Calculated properties

hexagonal cadmium(II) selenide, wurtzite starting geometry | DFT-PBE | volume: 29.6 Å³ per atom; vs experiment: volume 28.05 Å³/atom (diffraction)
CdZn3F8 (space group Pm-3m) | PET-MAD-S 1.6 (machine-learned potential) | volume: 11.0 Å³ per atom
CSiO4 (space group P-3m1) | DFT-r2SCAN | volume: 13.7 Å³ per atom
InAlN2 (space group P3m1), -3% uniaxial strain along [0001] | DFT-PBEsol | volume: 12.7 Å³ per atom
Ge7C (space group P3m1), -0.8% equibiaxial strain in (0001) | PET-MAD-S 1.6 (machine-learned potential) | volume: 19.8 Å³ per atom
In2Zn2CdO6 (space group R3m), +0.8% equibiaxial strain in (11-20) | SevenNet-l3i5 (machine-learned potential) | volume: 14.1 Å³ per atom
barium monoferrite (Fe2BaS4), +0.8% equibiaxial strain in (001) | DFT-r2SCAN | volume: 23.2 Å³ per atom
perite BiPbO2Cl | PET-OMat-S (machine-learned potential) | volume: 20.5 Å³ per atom; vs experiment: volume 19.49 Å³/atom (diffraction)
In4GaSb5 (space group R3m), +0.5% uniaxial strain along [11-20] | DFT-PBE | volume: 35.3 Å³ per atom
SnPb5Si2 (space group P3m1), at 6 GPa | DFT-PBE | volume: 31.7 Å³ per atom
GeSi2 (space group P-3m1), uniaxial strain ε = -1.2% along [1-100] | DFT-PBEsol | volume: 20.7 Å³ per atom
GeSi2N4 (space group Pm) | PET-OMat-S (machine-learned potential) | volume: 11.3 Å³ per atom
Fe3Co2Pt (space group P-3m1) | EAM (force field) | volume: 11.5 Å³ per atom
Al3P2As (space group C222), +1.6% equibiaxial strain in (001) | GFN1-xTB (tight binding) | volume: 21.7 Å³ per atom
RuHfSr2O6 (space group P4/mmm), under 10 GPa | DFT-r2SCAN | volume: 12.4 Å³ per atom
SnHfO4 (space group I41/amd) | PET-OMat-S (machine-learned potential) | volume: 13.2 Å³ per atom
Sn3SiGe5C9 (space group P31m) | SevenNet-0 (machine-learned potential) | volume: 13.5 Å³ per atom
AlSc4N5 (space group R-3m), +2% biaxial strain in the (0001) plane | DFT-r2SCAN | volume: 11.1 Å³ per atom
rock-salt vanadium(III) nitride (space group Fm-3m) | DFT-PBE | volume: 8.7 Å³ per atom; vs experiment: volume 8.82 Å³/atom (293 K, diffraction)
omeiite (OsAs2) (space group Pnnm) | MACE-MPA-0 (machine-learned potential) | volume: 17.2 Å³ per atom; vs experiment: volume 16.82 Å³/atom (diffraction)
potassium chloropalladite (K2PdCl4) (space group P4/mmm) | DFT-r2SCAN | volume: 29.1 Å³ per atom; vs experiment: volume 28.77 Å³/atom (diffraction)
NbP (space group I41md) | DFT (LDA) | volume: 15.3 Å³ per atom
In12CuAg2Au (space group Pmm2), +0.8% equibiaxial strain in (100) | DFT-r2SCAN | volume: 24.7 Å³ per atom
CdZnGeO4 (space group Imma), +1% biaxial strain in the (010) plane | MACE-MPA-0 (machine-learned potential) | volume: 12.2 Å³ per atom
beta-GaSe (space group P63/mmc), +0.8% biaxial strain in the (0001) plane | vdW-DF-cx | volume: 25.1 Å³ per atom; vs experiment: unstrained GaSe (P63/mmc): volume 24.13 Å³/atom (diffraction)
Ti4NbZr3Si8 (space group Pmm2), +0.8% equibiaxial strain in (001) | DFT-PBE | volume: 16.2 Å³ per atom
Al2TaTi (space group Amm2) | DFT-PBEsol | volume: 16.0 Å³ per atom
β-disilver telluride (space group P21/c) | DFT-PBEsol | volume: 21.8 Å³ per atom; vs experiment: volume 22.58 Å³/atom (295 K, diffraction)
MoW2Se9 (space group Cmmm) | PET-OMAD-S (machine-learned potential) | volume: 31.4 Å³ per atom
zinc tin nitride (ZnSnN2) (space group R3m) | optB88-vdW | volume: 14.2 Å³ per atom
Al9NbTa2 (space group Fmmm), uniaxial strain ε = +0.8% along [001] | PET-OMat-S (machine-learned potential) | volume: 16.1 Å³ per atom
Mg4SSeTe2 (space group P-42m), +1% equibiaxial strain in (001) | MACE-MPA-0 (machine-learned potential) | volume: 29.7 Å³ per atom